Computed values

Calculations on HfGaBeN₃ (Cc, no. 9) with r²SCAN yield an ε∞ of 5.87, a lowest optical phonon frequency ω_opt(Γ) of 120 1/cm, a highest phonon frequency at Γ with the non-analytical term correction of 833 1/cm and a mean polar phonon frequency of 444 1/cm. With PET-OMAD, anharmonic (SCPH), static frequency at 300 K, on a structure that the potential relaxed and DFT didn't, we obtain for ZnSc₂B₆ (P6/mmm, no. 191) (temperature: 300) a static frequency of the lowest Γ-point optical phonon at 300 K from SCPH with a machine-learned potential of 98 1/cm. With Boltzmann equation in the hybrid HSE06, we obtain for Lu2Si2O7 (C2/m) a relative weight of the Wigner coherence term in κ_lat at 300 K (BTE with the HSE06 hybrid functional) of 2.12 %, a ratio of κL along the most conductive direction to that along the least conductive at 300 K (Boltzmann transport, HSE06) of 1.51, a phonon thermal conductivity κph in the direction where it is lowest, from the Boltzmann equation with HSE06 at 300 K of 7.83 W/m·K, a mean relative phonon linewidth at 300 K (HSE06) of 1.6 % and a HSE06-BTE ⟨κl⟩ at 300 K of 9.88 W/m·K. Experimentally, it has a thermal conductivity of 4.4 W/(m K) (295 K). With r2SCAN+U+rVV10, we obtain for V2BrClF4 (P2/m) a formation energy per atom of -2.52 eV atom⁻¹. Calculations on BiSc2GeO2 (P4/nmm) with PBEsol yield a ρ_calc of 6.35 g/cm³, an energy above the convex hull of competing phases of 104 meV atom⁻¹ and a density of states at the Fermi level of 0.25 per eV per atom. With r²SCAN, we obtain for Ti₂HfGeO₈ (C2, no. 5) a hydrostatic piezoelectric charge coefficient of 0.6 pC/N, a lowest eigenvalue of the piezoelectric strain tensor d_3jk (field along polar axis 3) of -4.7 pC/N, a maximum shear piezoelectric coefficient of 36.3 pC/N and a maximum thickness-shear mode (TSM) coupling k² of 7.5 %. Calculations on yttrium oxyfluoride (Pbca, no. 61) with r²SCAN yield a total magnetic moment per atom of 0.00 μB/atom. Calculations on ScPdZn (Cmcm) with r²SCAN yield a G-modulus of 46 GPa and a Young's modulus of 122 GPa.